{"compound": "HfTaGe", "space_group": "I4/mmm", "method": "r²SCAN", "mean atomic volume [Å^3/atom]": 18.2}
{"compound": "orthorhombic ordered Zr0.5Ti0.5Si", "space_group": "No. 25", "system": "at 3 GPa", "method": "DFT-LDA", "calculated band gap [eV]": 0.00}
{"compound": "hexagonal Ti4Ni3", "space_group": "No. 191", "method": "r²SCAN+rVV10", "formation energy from the elements [eV/atom]": -0.33}
{"compound": "orthorhombic Br", "space_group": "No. 64", "method": "rVV10", "mean atomic volume [Å^3/atom]": 30.8, "measured": "volume = 32.99 Å³/atom (170 K, diffraction)"}
{"compound": "hexagonal MnI3", "space_group": "No. 193", "system": "spins parallel", "method": "HSE", "maximum local spin moment [μB]": 4.245}
{"compound": "orthorhombic Li2AgP", "space_group": "No. 63", "method": "PET-OMAD-S (machine-learned potential)", "lowest optical phonon frequency at Γ (imaginary shown as negative) [cm⁻¹]": 37.73}
{"compound": "orthorhombic MgIr2Sn2", "space_group": "No. 59", "method": "MS1", "calculated band gap [eV]": 0.00}
{"compound": "tetragonal CuPTe3", "space_group": "No. 136", "system": "-0.75% biaxial strain in the (001) plane", "method": "HSE", "calculated band gap [eV]": 0.00}
{"compound": "trigonal ordered Mg0.5Zn1.5PbTe3", "space_group": "No. 156", "method": "HSE", "formation energy from the elements [eV/atom]": -0.52}
{"compound": "tetragonal Cs2ScBr5", "space_group": "No. 123", "method": "PET-OMAD-S (machine-learned potential)", "K0 [GPa]": 11}
{"compound": "trigonal W2Ru7Co", "space_group": "No. 156", "system": "+2.25% shear strain between [1-100] and [0001]", "method": "r²SCAN", "remark": "doubtful", "strain-induced change in total energy [meV/atom]": 2.904, "tangential stress [GPa]": 2.981}
{"compound": "MgZnSe2", "space_group": "I-42d", "method": "SevenNet-0 (machine-learned potential)", "modulus of rigidity (Hill average) [GPa]": 19.33, "VRH-averaged elastic modulus E [GPa]": 51.48, "elastic stiffness c11 [GPa]": 67.37, "elastic stiffness c12 [GPa]": 43.99, "elastic stiffness c13 [GPa]": 43.23, "elastic stiffness c33 [GPa]": 63.86}